Computed values

* Ba2BiNbO6 in Fm-3m, no. 225: DFT-HSE06 theoretical band gap 3.3 eV [expt.: Ba2BiNbO6 (double perovskite, R-3): band gap = 2.8 eV (film, 300 K, UV-vis-NIR absorption)]
* Bi2O3 in Fdd2: DFT-r2SCAN theoretical band gap 2.0 eV [expt.: Bi2O3 (α, monoclinic, P21/c): band gap = 2.85 eV]
* tetragonal barium titanate, +2.4% biaxial strain in the (100) plane: HSEsol theoretical band gap 3.2 eV [expt.: unstrained BaTiO3 (P4mm): band gap = 3.23 eV]
* Cs3RbLi2In2Br12 in R3m, no. 160, on the lattice of Cs3RbLi2In2Cl12: HSE06@PBE theoretical band gap 3.5 eV